Calculated properties

Crystal  Symmetry  Case  experimental value  Functional  Remark  Result
Ru₂TlAs₂  I4/mmm  -  -  a learned potential, on a structure that the potential relaxed and DFT didn't  -  volume by a learned potential, on a structure that it relaxed and DFT didn't 20.79 Å³ per atom; formation energy by a learned potential, on a structure that it relaxed and DFT didn't -0.069 eV per atom; energy above rivals by a learned potential, on a structure that it relaxed and DFT didn't 217 meV per atom
HfTiCN  R3̄m  -  -  DFT (PBEsol)  -  shear modulus 191 GPa; Young's modulus 463 GPa
Na₄HgTe₂  P4/mmm  -  -  r2SCAN meta-GGA  -  bulk modulus 22 GPa
AgIn3As2Se2  P-4m2  ion: Ag, by: vacancy, directions: 1  -  a learned potential (on structures that it relaxed and DFT didn't)  -  migration barrier for Ag by vacancies along the easiest path, by a learned potential 0.73 eV
Pt₃Ga₂GeSi₃  Pmmn  (010) surface  -  RPA, on RPBE's structures  -  adsorption energy of H in the RPA -0.41 eV; adsorption energy of CO in the RPA -0.55 eV; adsorption energy of H less that of CO in the RPA 0.14 eV
Co3PtO  R-3m  -  -  r2SCAN meta-GGA  -  formation energy -0.19 eV/atom
Y₈O₁₀(O₂)F₂  P1̄  -  -  r2SCAN meta-GGA  -  volume 14.0 Å³/atom
Mg₂NBr  Pna2₁  -  -  r2SCAN meta-GGA  -  volume 19.2 Å³/atom
ReAl  P4/nmm  -  -  r2SCAN meta-GGA  -  density 12.55 g/cm³; energy above competing phases -25 meV/atom; cohesive energy 5.93 eV/atom; states at Fermi level 0.15 per eV per atom
Lu2TaS6  P-31m  -  -  r²SCAN+D4  -  bulk modulus 36 GPa
MgZn₂As₂  P4₂/nmc  -  -  r2SCAN meta-GGA  -  volume 21.2 Å³/atom
MgRh₂Ga  P4/mmm  -  -  r2SCAN meta-GGA  -  shear modulus 90 GPa; Young's modulus 228 GPa
Ca₃UO₄(CO₃)₂  P2₁/c  -  -  HSE06 hybrid DFT  -  theoretical band gap 3.77 eV
spinel AlV₂O₄  Fd3̄m  (311) surface  -  r2SCAN meta-GGA  -  work function 3.74 eV
CaF2  P42/mnm  -  -  HSE06 hybrid DFT  -  magnetic moment 0.00 μB/atom
Ba8Au9Bi9  P63mc  (10-11) surface  -  r2SCAN meta-GGA  perhaps lowered by a distortion  surface energy 0.50 J/m2
NaNbSe₂  P6₃/mmc  -  -  r²SCAN+rVV10  -  magnetic moment 0.00 μB/atom
Bi₂PdO₄  P4/ncc  -  -  r²SCANh  -  theoretical band gap 1.08 eV
Na₂Ca₁₁Mg₂₁Pt₂O₃₆  Cm  (201̄) surface  -  r2SCAN meta-GGA  -  surface energy 1.70 J/m2
PbGe6O14  C2/m  -  -  r²SCAN+rVV10  -  bulk modulus 237 GPa
InPSe₂S₂  C2  -  -  HSE06+D3  -  theoretical least direct gap 3.09 eV; theoretical band gap with spin-orbit coupling 2.67 eV; density 4.11 g/cm³; energy above competing phases 27 meV/atom
Li₈Hf₇N₁₂  C2/m  -  -  r2SCAN meta-GGA  -  density 8.60 g/cm³; cohesive energy 5.77 eV/atom
CuV2O6  P21/c  -  CuV2O6 (P-1): ordered moment 0.72 μB (for Cu, assuming one of two possible magnetic structures, extrapolated to 0 K, by neutron diffraction, on a powder)  r²SCAN+U  -  largest atomic moment 0.66 μB; magnetisation 0.00 T; lead of parallel spins over the best other order -1 meV per magnetic atom
Cu₁₆Hg₈Si₇PoTe₃₂  Cm  -  -  HSEsol  -  formation energy -0.19 eV/atom